DFT results

Crystal & Symmetry & Case & Functional & Remark & Result & observed \\
\hline
cubic LaGdRu₆C₂ & Fm3̄m & - & r²SCAN & - & net moment 0.69 μB per atom & - \\
tetragonal potassium hexachloroniobate(IV) (K₂NbCl₆) & P4/mnc & - & r²SCAN & - & density 2.57 g/cm³; energy above competing phases -45 meV/atom; cohesive energy 3.68 eV/atom & - \\
LiBaBr3 & P21/m & - & HSE06 & - & computed band gap 5.24 eV & - \\
tetragonal sodium tetrachlorozincate (Na₂ZnCl₄) & I4̄ & - & r2SCAN+rVV10 & - & volume 27.4 Å³ per atom & - \\
tetragonal Rb₂MnPtF₆ & I4/mmm & - & r2SCAN+U & - & largest atomic moment 4.07 μB; magnetisation 0.00 T; lead of parallel spins over the best other order -9 meV per magnetic atom & - \\
orthorhombic terbium scandate (TbScO₃) & Pnma & - & PBE & 4f levels left out & computed least direct gap 4.50 eV & TbScO3 (Pnma): band gap 5.61 eV (film, ellipsometry) \\
rhombohedral Ca₂Zn₂P₂Te & R3̄m & - & DD-r2SCANH with spin-orbit coupling & - & excess of the least direct gap over the band gap by DD-r2SCANH 0.01 eV & - \\
rhombohedral strontium nitride iodide (Sr₂NI) & R3̄m & non-spin-polarized & r2SCAN+rVV10 & - & bulk modulus 48 GPa & - \\